First-principles data

Nb<sub>3</sub>TiO<sub>8</sub> (P-43m, cubic), using the Hf<sub>3</sub>TiO<sub>8</sub> cell parameters
functional: DFT (PBE)
calculated bandgap: 0.00 eV

La<sub>5</sub>AgPb<sub>3</sub> (P6<sub>3</sub>/mcm, hexagonal), +1.6% isotropic strain within the (10-10) plane
functional: r2SCAN meta-GGA
calculated bandgap: 0.00 eV

Ti2TaMoSi4 (Pmm2), +1.5% biaxial strain in the (001) plane
functional: DFT-LDA
calculated bandgap: 0.00 eV

Al<sub>3</sub>InP<sub>4</sub> (Amm2, orthorhombic), +0.75% [100] uniaxial strain
functional: HSE06@PBE
calculated bandgap: 2.17 eV

ReTe2, sheet
functional: DFT (PBE)
calculated bandgap: 0.00 eV

hexagonal GST147 (P-3m1, trigonal), -2.4% isotropic strain within the (0001) plane
functional: rVV10
calculated bandgap: 0.21 eV
measured: GeSb4Te7 (amorphous): optical gap = 0.5 eV (film, optical transmission)

PbCdSSe (P63mc)
functional: HSE06 hybrid DFT
calculated bandgap: 1.82 eV

YAlS<sub>3</sub> (R-3c, rhombohedral), at 2.5 gigapascals
functional: SCAN
calculated bandgap: 1.82 eV

HfZr<sub>2</sub>TaSi<sub>4</sub> (Pmm2, orthorhombic)
functional: PW91
calculated bandgap: 0.00 eV

AgCl (P63mc)
functional: GW (G₀W₀@PBE)
calculated bandgap: 2.53 eV
measured: AgCl (Fm-3m): band gap = 3.28 eV

PtCo<sub>7</sub>Ge<sub>7</sub>Si (Cm, monoclinic), -3% isotropic strain within the (010) plane
functional: DFT (PBE)
calculated bandgap: 0.00 eV

In<sub>2</sub>GaAlO<sub>6</sub> (R3, rhombohedral)
functional: PBEsol+D3
calculated bandgap: 2.13 eV

bismuth tellurium chloride (P6<sub>3</sub>mc, hexagonal), +1.6% isotropic strain within the (0001) plane
functional: PBE+D3(BJ)
calculated bandgap: 1.07 eV
measured: unstrained BiTeCl (polar hexagonal layered, P63mc): band gap = 0.7 eV (optical spectroscopy)

Ge<sub>2</sub>Si (I-4m2, tetragonal), (110) in-plane biaxial strain of +2%, no out-of-plane cell relaxation
functional: PBE0@PBE
calculated bandgap: 1.50 eV

CdTiSi2O7 (C2)
functional: PBE0
calculated bandgap: 5.23 eV

W2MoReS8 (P-6m2)
functional: optB88-vdW
calculated bandgap: 0.00 eV

K3Li3PAs (R3m)
functional: HSE06@PBE
calculated bandgap: 1.77 eV

Sn2ZrTiO6 (Pmm2), +1% uniaxial strain along [001]
functional: DFT-LDA
calculated bandgap: 1.50 eV

PbCaZr<sub>2</sub>O<sub>6</sub> (P4/mmm, tetragonal)
functional: HSE06@PBE
calculated bandgap: 4.34 eV

InGaAlN<sub>3</sub> (Cm, monoclinic), -2.4% [100] uniaxial strain
functional: DFT (PBE)
calculated bandgap: 1.37 eV

Sn<sub>2</sub>S<sub>3</sub>Se, nanosheet
functional: HSE06@PBE
calculated bandgap: 1.83 eV

3C-germanium carbide
functional: HSE03
calculated bandgap: 2.20 eV

Zn<sub>2</sub>SSe (P3m1, trigonal)
functional: DFT (PBEsol)
calculated bandgap: 1.46 eV

orthorhombic nickel monogermanide, -0.8% isotropic strain within the (001) plane
functional: DFT (PBE)
calculated bandgap: 0.00 eV